Computed values

At the r²SCAN+rVV10 level, ZnGaSnSb3 (space group Imm2) shows a volume of 30.3 Å^3/atom.
According to r2SCAN meta-GGA, Hf5PtZn4 (space group P4/mmm, no. 123) has a volume of 17.8 Å^3/atom.
According to r²SCAN+rVV10, Cs3Rb4NaBr8 (space group R-3m, no. 166) has a volume of 41.2 Å^3/atom.
At the r2SCAN meta-GGA level, SnAs3 (space group Pmm2) shows a volume of 23.3 Å^3/atom.
According to r2SCAN meta-GGA, Mg5PdGa4 (space group P4/mmm, no. 123) has a volume of 18.0 Å^3/atom.
According to r2SCAN meta-GGA, TaPtSi (space group P-62m, no. 189) has a volume of 15.1 Å^3/atom.
At the r2SCAN meta-GGA level, Sc2HfIr9 (space group P4/mmm, no. 123) shows a volume of 15.1 Å^3/atom.
According to r2SCAN meta-GGA, MgNi12Ga3 (space group P4/mmm, no. 123) has a volume of 11.2 Å^3/atom.
According to r²SCAN+U, Cr2RhPuO8 (space group Cmmm) has a volume of 11.0 Å^3/atom.
At the r2SCAN meta-GGA level, SrRh2Sn2 (space group I4/mmm) shows a volume of 22.7 Å^3/atom.
At the r2SCAN meta-GGA level, Y2Co15Cu2 (space group R-3m, no. 166) shows a volume of 12.8 Å^3/atom.
According to r²SCAN+rVV10, CBrF3 (space group P2_1/c, no. 14) has a volume of 16.8 Å^3/atom. Experiment gives it a volume of 17.63 Å³/atom (2 K, diffraction).
According to r2SCAN meta-GGA, YMg14Nb (space group Amm2, no. 38) has a volume of 23.0 Å^3/atom.
According to r2SCAN meta-GGA, V12IrAl3 (space group Pmmm, no. 47) has a volume of 13.6 Å^3/atom.
According to r2SCAN meta-GGA, Cs2Te2O5 (space group Pbca, no. 61) has a volume of 22.0 Å^3/atom.
At the r2SCAN meta-GGA level, RbMgH2F (space group P4/mmm) shows a volume of 13.6 Å^3/atom.
At the r²SCAN+rVV10 level, FeOTe (space group Pmma) shows a volume of 16.7 Å^3/atom.
According to r2SCAN meta-GGA, Ba2CuAgAu6 (space group C2/m) has a volume of 24.5 Å^3/atom.
According to r2SCAN meta-GGA, ZrTaMn4 (space group R3m, no. 160) has a volume of 15.4 Å^3/atom.
At the r2SCAN meta-GGA level, Sr2AgIn7 (space group P-4m2, no. 115) shows a volume of 27.9 Å^3/atom.
According to r2SCAN meta-GGA, RbHS2O7 (space group P2_1/c, no. 14) has a volume of 14.9 Å^3/atom.
According to r2SCAN meta-GGA, Mg2Ni4Ga3 (space group Cmce, no. 64) has a volume of 13.9 Å^3/atom.
According to r²SCAN+rVV10, Rb2EuBr4 (space group Pbam, no. 55) has a volume of 37.9 Å^3/atom.
According to r2SCAN meta-GGA, Sc3AgN (space group Imma, no. 74) has a volume of 17.1 Å^3/atom.
According to r²SCAN+rVV10, CsPaS3 (space group Pm-3m, no. 221) has a volume of 29.2 Å^3/atom.
According to r2SCAN meta-GGA, Sc4MgZn3 (space group R-3m) has a volume of 19.5 Å^3/atom.
According to r2SCAN meta-GGA, YTi3 (space group P6_3/mmc, no. 194) has a volume of 21.0 Å^3/atom.
At the r2SCAN meta-GGA level, BaPdO(AsO4) (space group C2/c, no. 15) shows a volume of 15.4 Å^3/atom.
At the r²SCAN+rVV10 level, KCaErCl6 (space group P-31c, no. 163) shows a volume of 30.1 Å^3/atom.
According to r2SCAN meta-GGA, TaV14Mo (space group Cmmm, no. 65) has a volume of 13.9 Å^3/atom.
At the r2SCAN meta-GGA level, U2Pd2Sn (space group P4/mbm, no. 127) shows a volume of 22.8 Å^3/atom.
According to r2SCAN meta-GGA, AgTeO4 (space group C2/c) has a volume of 13.0 Å^3/atom.